Simulation summary

With optB86b-vdW, we obtain for SnGeAs2 (I-42d, No. 122) (remark: doubtful: it includes the strain energy of another functional's geometry) a ΔH_f of 0.14 eV atom⁻¹.
With r2SCAN meta-GGA, we obtain for Ca2Ta2O7 (C2/m, No. 12) a ΔH_f of -3.29 eV atom⁻¹.
With PET-OMat-S (machine-learned potential), we obtain for Mo3Ir2Ni (P-6m2, No. 187) a ΔH_f of -0.08 eV atom⁻¹.
Calculations on Fe3Al3Si (R-3m, No. 166) with DFT (PBEsol) yield a ΔH_f of -0.36 eV atom⁻¹.
With DFT-LDA, we obtain for Cd2Hg5S4Se3 (R3m) (remark: doubtful: it includes the strain energy of another functional's geometry) a ΔH_f of -0.37 eV atom⁻¹.
With r2SCAN meta-GGA, we obtain for In5GaP3Sb3 (P3m1, No. 156) a ΔH_f of -0.26 eV atom⁻¹.
Calculations on Sc3RhCo2 (I4/mmm) (I4/mmm order with 56% unlike pairs) with DFT (PBEsol) yield a ΔH_f of -0.57 eV atom⁻¹.
Calculations on Co4AgTi5 (P4/mmm, No. 123) with rev-vdW-DF2 (remark: doubtful: it includes the strain energy of another functional's geometry) yield a ΔH_f of -0.32 eV atom⁻¹.
Calculations on WMo2O8 (P-3m1, No. 164) with DFT-LDA (remark: doubtful: it includes the strain energy of another functional's geometry) yield a ΔH_f of -2.21 eV atom⁻¹.
Calculations on In5GeS4 (I4/m, No. 87) with SevenNet-l3i5 (machine-learned potential) yield a ΔH_f of -0.36 eV atom⁻¹.
Calculations on Al7P4Sb3 (R3, No. 146) with HSE06 hybrid DFT yield a ΔH_f of -0.49 eV atom⁻¹.
Calculations on MnFePdNi (P2/m) with SevenNet-0 (machine-learned potential) (remark: not the ground state) yield a ΔH_f of -0.03 eV atom⁻¹.
With HSE06 hybrid DFT, we obtain for Sc3GaO (C2/c) a ΔH_f of -1.52 eV atom⁻¹.
With PET-OMat-S (machine-learned potential), we obtain for CaSn2Te3 (P-3m1) a ΔH_f of -0.72 eV atom⁻¹.
Calculations on Np2Rh2In (P4/mbm) with r2SCAN meta-GGA yield a ΔH_f of -0.66 eV atom⁻¹.
Calculations on C3H5I5NNb (Pna21, No. 33) with PET-MAD-S 1.6+D3(BJ) (machine-learned potential) yield a ΔH_f of -0.38 eV atom⁻¹.
With BEEF-vdW, we obtain for Sc4BiSe3 (I4/mmm, No. 139) a ΔH_f of -1.26 eV atom⁻¹.
Calculations on AuCu3 (P4/nmm, No. 129) with WC yield a ΔH_f of 0.01 eV atom⁻¹. Measurements on AuCu3 (Pm-3m) find a formation enthalpy of -29 kJ/mol (320 K).
Calculations on Mg3S2Te (Immm, No. 71) with r2SCAN-L yield a ΔH_f of -1.31 eV atom⁻¹.
With DFT-LDA, we obtain for Cd3Zn3S2Se4 (P3m1, No. 156) (remark: doubtful: it includes the strain energy of another functional's geometry) a ΔH_f of -0.61 eV atom⁻¹.
Calculations on MnVO4 (Pmc21) with DFT (PBEsol) yield a ΔH_f of -2.06 eV atom⁻¹.
With r2SCAN meta-GGA, we obtain for Sr2CoAl (R3m, No. 160) a ΔH_f of 0.05 eV atom⁻¹.
With MACE-MPA-0 (machine-learned potential), we obtain for Ba2Ca4Si3GeO14 (Pm, No. 6) a ΔH_f of -3.00 eV atom⁻¹.
Calculations on ZrIr3Ge2Si2 (Pm, No. 6) with mBEEF (remark: doubtful: it includes the strain energy of another functional's geometry) yield a ΔH_f of -0.42 eV atom⁻¹.